AgHg2GaS4 [I-42m], +1% biaxial strain in the (001) plane by PET-OMat-S (machine-learned potential) (remark: without LO-TO splitting) → highest Γ-point phonon frequency 308 cm⁻¹
CS14 [R-3m], external pressure of 6 GPa by rVV10 (remark: without LO-TO splitting) → highest Γ-point phonon frequency 1489 cm⁻¹
CaZn2PCl3 [Pm] by r²SCAN (remark: without LO-TO splitting) → highest Γ-point phonon frequency 374 cm⁻¹
K2NaInF6 [I4/m] by revPBE0 (remark: without LO-TO splitting) → highest Γ-point phonon frequency 494 cm⁻¹
CsNaCdSnS4 [I-4] by PET-OMAD-S (machine-learned potential) (remark: without LO-TO splitting) → highest Γ-point phonon frequency 346 cm⁻¹
Sr2PbO4-type Cd2SnO4, under biaxial strain of -2.4% in the (100) plane by HSE06 (remark: without LO-TO splitting) → highest Γ-point phonon frequency 631 cm⁻¹
Pd2Zn3 [R-3m] by PBEsol (remark: without LO-TO splitting) → highest Γ-point phonon frequency 214 cm⁻¹
Rb2AuCuSe2 [C2/m], on the lattice of Rb2AuCuTe2 by HSE06 (remark: without LO-TO splitting) → highest Γ-point phonon frequency 292 cm⁻¹
Ba2LaAgF8 [I4/mmm] by r²SCAN+D4 (remark: without LO-TO splitting) → highest Γ-point phonon frequency 391 cm⁻¹
MoN [P63/mmc], -2.4% biaxial strain in the (10-10) plane by PBEsol (remark: without LO-TO splitting) → highest Γ-point phonon frequency 664 cm⁻¹
Pb3MgSnTe5 [R3m] by PET-OMat-S (machine-learned potential) (remark: without LO-TO splitting) → highest Γ-point phonon frequency 201 cm⁻¹
rutile-type ZrO2, under biaxial strain of +2% in the (001) plane by PBEsol (remark: without LO-TO splitting) → highest Γ-point phonon frequency 735 cm⁻¹ [measured: unstrained ZrO2 (monoclinic, P21/c): highest zone-centre phonon 757 cm⁻¹ (highest Raman-active mode, Raman spectroscopy)]
AlB4N3P2 [Imm2] by r²SCAN (remark: without LO-TO splitting) → highest Γ-point phonon frequency 1000 cm⁻¹
hcp Ru, -2% strain applied along the [1-100] axis by r²SCAN (remark: without LO-TO splitting) → highest Γ-point phonon frequency 256 cm⁻¹
Zr6WPt [I4/mmm], external pressure of 4.5 GPa by HSE06 (remark: without LO-TO splitting) → highest Γ-point phonon frequency 217 cm⁻¹
PdSe2 [P2_1/c], external pressure of 3 GPa by PBEsol (remark: without LO-TO splitting) → highest Γ-point phonon frequency 229 cm⁻¹ [measured: PdSe2 (orthorhombic puckered pentagonal layered, Pbca) at ambient pressure: highest zone-centre phonon 271.5 cm⁻¹ (300 K, Raman)]